Calculations on a (1 0 0) slab of FeB-type TiSi (6.5 Å thick film) with DFT (r2SCAN) yield an electron affinity of 2.9 eV. Calculations on a sheet of BN (space group P-6m2) (4 layers) with DFT (PBE) (remark: doubtful) yield an electron affinity of 1.5 eV. When BN (cubic, F-43m) is measured, the electron affinity is -0.3 eV. With DFT (PBEsol), we obtain for the (11-20) surface of ScCu2GaO4 (space group P-3m1) (4.6 Å film) an electron affinity of 3.6 eV. With DFT (r2SCAN), we obtain for a (0 0 1) slab of TiO<sub>2</sub>-II (space group No. 60) (7.3 Å thick film) an electron affinity of 4.5 eV. Experiment gives TiO2 (phase not stated) an electron affinity of 4.1 eV. With DFT (LDA), we obtain for a freestanding sheet of alpha-GeSe (space group No. 62) (3L) an electron affinity of 3.9 eV. Experimentally, GeSe (Pnma) has an electron affinity of 4.27 eV (ionisation energy less the band gap). Calculations on a (0 0 1) slab of orthorhombic YCrO<sub>3</sub> (7.8 Å thick film) with DFT (LDA) (remark: not the ground state) yield an electron affinity of 4.0 eV. Calculations on the (010) surface of Al6P2As3Sb (space group Cm) (6.1 Å film) with HSE06@PBE yield an electron affinity of 4.2 eV. With DFT (r2SCAN), we obtain for a sheet of Hf2ZrTiS8 an electron affinity of 5.5 eV. With DFT (PBEsol), we obtain for a (11-20) slab of ordered Cd<sub>0.8</sub>Zn<sub>0.2</sub>Te (space group No. 160) (6.8 Å thick film) an electron affinity of 3.7 eV. With DFT (LDA), we obtain for a (1 1 0) slab of AlN (aluminum nitride) (space group No. 216) (7.8 Å thick film) an electron affinity of 3.5 eV. Experimentally, AlN (wurtzite, P63mc) has an electron affinity of 1.9 eV (298 K). Calculations on the (11-20) surface of CaCN2 (space group R-3m) (5.6 Å film) with PBE0@PBE yield an electron affinity of 1.0 eV. Calculations on a freestanding sheet of BAs with PBEsol+D3(BJ) yield an electron affinity of 4.2 eV. With PBE+D3(BJ), we obtain for a freestanding sheet of ordered InTe<sub>0.5</sub>Se<sub>0.5</sub> (space group No. 160) (3L) (remark: doubtful) an electron affinity of 4.8 eV. With HSE06@PBE, we obtain for a (1 1 0) slab of SnSSe (space group No. 74) (5.3 Å thick film) an electron affinity of 4.5 eV. Calculations on a (0001) slab of ε-In<sub>2</sub>S<sub>3</sub> (5.9 Å thick film) with PBE0@PBE yield an electron affinity of 3.9 eV. Calculations on the (11-20) surface of delafossite CuInO2 (space group R-3m) (5.0 Å film) with DFT (r2SCAN) yield an electron affinity of 4.0 eV. Calculations on a (10-10) slab of ordered Ge<sub>0.75</sub>Si<sub>0.25</sub> (space group No. 186) (H-capped slab of thickness 10.4 Å) with HSE06@PBE yield an electron affinity of 3.4 eV. Calculations on the (010) surface of SnSiGe2 (space group Fmm2) (14.8 Å film, hydrogen-capped) with PBE+D3 yield an electron affinity of 4.1 eV. Calculations on a (11-20) slab of GaAlAsSb (space group No. 156) (6.3 Å thick film) with DFT (PBE) yield an electron affinity of 4.5 eV. With HSE06@PBE, we obtain for a (0 0 1) slab of alpha-cristobalite GeO<sub>2</sub> (space group No. 92) (7.2 Å thick film) an electron affinity of 5.6 eV. Calculations on a (1 0 0) slab of TlBiSSe (space group No. 12) (22.6 Å thick film) with rev-vdW-DF2 yield an electron affinity of 3.7 eV. Calculations on a (11-20) slab of TiSiC<sub>2</sub> (space group No. 186) (8.0 Å thick film) with optB88-vdW yield an electron affinity of 3.7 eV. Calculations on a (10-10) slab of 4H-ZnS (16.7 Å thick film) with DFT (PBE) yield an electron affinity of 4.0 eV. As measured, ZnS (phase not stated) has an electron affinity of 3.8 eV. With optB88-vdW, we obtain for a freestanding sheet of Hf<sub>2</sub>TiSe<sub>6</sub> (hafnium titanium selenide) (space group No. 12) (2L) an electron affinity of 5.5 eV.